Calculated properties

According to EAM (force field), Fe2CoNi (Fm-3m) (at 3 GPa) has a V/N of 11 Å3/atom.
At the PBEsol level, tetragonal Hf2TiSiO8 (I-4m2) shows a V/N of 11 Å3/atom.
At the LDA level, rhombohedral Zr3Te2S (R32) (+1.6% biaxial strain in the (0001) plane) shows a V/N of 22 Å3/atom.
At the GFN1-xTB (tight binding) level, B4NP3 (Pmm2) shows a V/N of 10 Å3/atom.
At the r²SCAN level, Hf5N5O2 (C2/m) (-1.5% uniaxial strain along [010]) shows a V/N of 11 Å3/atom.
According to PBEsol, monoclinic indium gallium arsenide (In2Ga3As5) (C2) (-3.6% uniaxial strain along [100]) has a V/N of 24 Å3/atom.
According to PBE, tetragonal sodium tantalum niobium oxide (Na2TaNbO6) (P4/m) (+3% biaxial strain in the (001) plane) has a V/N of 13 Å3/atom.
In experiments on Au (Fm-3m), the volume is 16.96 Å³/atom (diffraction). According to r2SCAN+D3(BJ), cubic Au (Fm-3m) has a V/N of 17 Å3/atom.
According to LDA, trigonal HgMg3S2Se2 (P3m1) (-1% biaxial strain in the (11-20) plane) has a V/N of 25 Å3/atom.
According to PBEsol, tetragonal barium strontium lead oxide (BaSrPb2O6) (P4/mmm) has a V/N of 16 Å3/atom.
At the r²SCAN level, Pb3CdTe4 (Imma) (-2.4% biaxial strain in the (100) plane) shows a V/N of 32 Å3/atom.
At the PBE level, monoclinic magnesium zinc oxide (Mg5ZnO6) (P2/m) (-3.6% uniaxial strain along [001]) shows a V/N of 9 Å3/atom.
According to PBE, rhombohedral Hf3Si3N8 (R3) has a V/N of 12 Å3/atom.
According to PBEsol, Ba2FeTaO6 (P4/mmm) (remark: not the ground state) has a V/N of 13 Å3/atom.
At the GFN1-xTB (tight binding) level, monoclinic W4S5Se3 (Pm) (Pm order with 54% unlike pairs) shows a V/N of 18 Å3/atom.
Experimentally, PdCl2 (Pnnm) has a volume of 23.33 Å³/atom (diffraction). According to rev-vdW-DF2, monoclinic palladium chloride (PdCl2) (C2/m) has a V/N of 23 Å3/atom.
According to PBEsol, orthorhombic scandium indium aluminum nitride (ScInAlN3) (Imm2) (+1.6% uniaxial strain along [001]) has a V/N of 11 Å3/atom.
At the PBE level, monoclinic Ge2ZrTiO8 (P2) (+1.5% biaxial strain in the (001) plane) shows a V/N of 12 Å3/atom.
According to PBE, tetragonal Ho2FeGa8 intermetallic (P4/mmm) has a V/N of 18 Å3/atom.
According to PBEsol, Sc2Ta2Al3 (P6/mmm) has a V/N of 18 Å3/atom.
Experimentally, Sn (I41/amd) has a volume of 27.05 Å³/atom (diffraction). According to MACE-MPA-0 (machine-learned potential), lonsdaleite-type Sn has a V/N of 36 Å3/atom.
Experiment gives Li2O (Fm-3m) a volume of 8.23 Å³/atom (diffraction). According to r²SCAN, Li2O (Fm-3m) has a V/N of 8 Å3/atom.
At the PET-OMat-S (machine-learned potential) level, BaCaTi2O6 (P4/mmm) shows a V/N of 12 Å3/atom.
As measured, unstrained BaSnS2 (P21/c) has a volume of 28.57 Å³/atom (diffraction). At the LDA level, monoclinic barium tin sulfide (BaSnS2) (P21/c) (+2% biaxial strain in the (010) plane) shows a V/N of 28 Å3/atom.